Computed values

Formula & Symmetry & System & Method & Average volume per atom [Å3/atom] & experiment \\
\hline
GaAgSeTe & P4/mmm & - & PBE & 23 & - \\
WVO4 & I-4m2 & started as I-4m2 & PET-OMat-S (machine-learned potential) & 13 & - \\
tetragonal Ruddlesden-Popper Hf$_2$Sr$_3$O$_7$ & I4/mmm & at 6 GPa & PET-OMat-S (machine-learned potential) & 14 & - \\
Ge3Si3N8 & P-6 & - & MACE-MPA-0 (machine-learned potential) & 12 & - \\
Cu2O & Pn-3m & +4.5% uniaxial strain along [110] & PBE & 14 & unstrained Cu2O (Pn-3m): volume = 12.96 Å³/atom (diffraction) \\
Hf$_5$CN$_4$ & C2/m & -1.5% uniaxial strain along [010] & PET-MAD-S 1.6 (machine-learned potential) & 12 & - \\
InGaO$_3$ & R$\bar{3}$ & - & PBEsol & 11 & InGaO3 (P63/mmc): volume = 11.42 Å³/atom (diffraction) \\
Ta$_2$LiRbO$_6$ & R32 & - & SevenNet-l3i5 (machine-learned potential) & 13 & - \\
Zn2GeSiN4 & P21 & - & PBE & 11 & - \\
In$_3$NSb$_2$ & P3m1 & - & PET-MAD-S 1.6 (machine-learned potential) & 28 & - \\
PdCo$_2$RuSi$_8$ & P4/mmm & at 2 GPa & PBE & 14 & - \\
Rb2YTe2F & Cmmm & - & PBE & 34 & - \\
K2As2SnS6 & P-3 & +0.75% uniaxial strain along [11-20] & PET-OMat-S (machine-learned potential) & 27 & unstrained K2As2SnS6 (P-3): volume = 25.59 Å³/atom (293 K, diffraction) \\
Mo4SSeTe6 & P3m1, trigonal & under biaxial strain of -1.6% in the (0001) plane & rev-vdW-DF2 & 23 & - \\
W$_2$Se$_3$S & R3m & - & r2SCAN+D3(BJ) & 20 & - \\
CdMgSSe & P3m1 & +1.2% uniaxial strain along [11-20] & PET-OMAD-S (machine-learned potential) & 25 & - \\
Pb$_2$SiC & P$\bar{6}$m2 & - & LDA & 25 & - \\
β-Ge$_3$N$_4$ & P6$_3$/m & - & PET-OMAD-S (machine-learned potential) & 12 & - \\
Co & Fm-3m & spins ferromagnetic & LDA & 10 & Co (Fm-3m): volume = 11.17 Å³/atom (diffraction) \\
ZnAg & R$\bar{3}$m & - & vdW-DF-cx & 16 & ZnAg (Pm-3m): volume = 15.72 Å³/atom (diffraction) \\
Sr3HfTi2O9 & P4/mmm & at 12 GPa & r2SCAN & 12 & - \\
Ga$_3$P$_2$Sb & P3m1 & - & PBEsol & 23 & - \\
TiSnO$_2$Se & Pmm2 & at 20 GPa & revPBE & 15 & - \\
zinc-blende HgSe & F$\bar{4}$3m & +2.4% biaxial strain in the (111) plane & r2SCAN+rVV10 & 30 & unstrained HgSe (F-43m): volume = 28.07 Å³/atom (diffraction) \\
SrZrS2F2 & P4mm, tetragonal & - & PBEsol & 16 & - \\
chalcopyrite MgSiN2 & I-42d & -1.2% biaxial strain in the (001) plane & CHGNet 0.3.0 (machine-learned potential) & 11 & - \\
GeSi3 & R3m & - & PW91 & 21 & - \\
CuMg$_2$ & Fddd & -2% uniaxial strain along [010] & r2SCAN & 18 & unstrained CuMg2 (Fddd): volume = 18.22 Å³/atom (diffraction) \\
BiSb$_3$Se$_2$Te$_4$ & Cm & -0.8% biaxial strain in the (001) plane & PBEsol & 30 & - \\
SnSi11 & R3 & +1.5% biaxial strain in the (0001) plane & SevenNet-l3i5 (machine-learned potential) & 22 & - \\
PdCuAgCo & P3m1 & +2.4% biaxial strain in the (0001) plane & EAM (force field) & 16 & - \\
Al$_5$Cu & Amm2 & - & MACE-MPA-0 (machine-learned potential) & 16 & - \\